Calculated properties

Formula, Symmetry, System, Theory, Remark, Result, measured
cobalt monoaluminide (CoAl), P2₁3, ε_biax = +3.6% in the (111) plane, PBE, -, DOS within ~0.2 eV of EF 0.874 states/eV per atom, -
BaAg₃Ga₄, P4/mmm, -, LDA, -, DOS within ~0.2 eV of EF 0.486 states/eV per atom, -
Sr₂CuWS₆, Fm-3m, -, PBE, -, DOS within ~0.2 eV of EF 0.499 states/eV per atom, -
RbCuMnN₂, P-4m2, -, LDA, -, DOS within ~0.2 eV of EF 0.567 states/eV per atom; spin polarization near the Fermi level 34.14 %; largest atomic spin magnetic moment 2.650 μ_B, -
B2 RuZr, Pm-3m, -, PBE, -, DOS within ~0.2 eV of EF 0.304 states/eV per atom; mean carrier speed at the Fermi energy 5.992 10⁵ m/s; direction-averaged Drude plasma frequency 4.698 eV; (ρλ)_avg over directions 17.02 10⁻¹⁶ Ω m², -
LaFeNi₄, P-6m2, -, RPBE, -, DOS within ~0.2 eV of EF 0.968 states/eV per atom; spin polarization near the Fermi level -59.55 %; largest atomic spin magnetic moment 2.595 μ_B, "LaFeNi4 (alloy, P6/mmm): ordered moment 2.11 μB (for Fe, 20 K, neutron powder diffraction)"
PbGeCS, P3m1, -, PBE+D3(BJ), doubtful, DOS within ~0.2 eV of EF 0.085 states/eV per atom, -
Al₂Cu, P-3m1, ε_biax = +1.5% in the (11-20) plane, revTPSS, -, DOS within ~0.2 eV of EF 0.245 states/eV per atom; mean carrier speed at the Fermi energy 10.15 10⁵ m/s, -
InAlNSb, Pmm2, -, r2SCAN+D3(BJ), -, DOS within ~0.2 eV of EF 0.282 states/eV per atom; mean carrier speed at the Fermi energy 7.885 10⁵ m/s, -
NbWTe4, P-6m2, -, PBE, -, DOS within ~0.2 eV of EF 0.572 states/eV per atom, -
Co3Ag3Sn2, Pmm2, -, PBEsol, -, DOS within ~0.2 eV of EF 1.152 states/eV per atom; spin polarization near the Fermi level -64.83 %; largest atomic spin magnetic moment 1.389 μ_B, -
perovskite-type YRh3B, Pm-3m, -, SCAN, -, DOS within ~0.2 eV of EF 0.652 states/eV per atom, -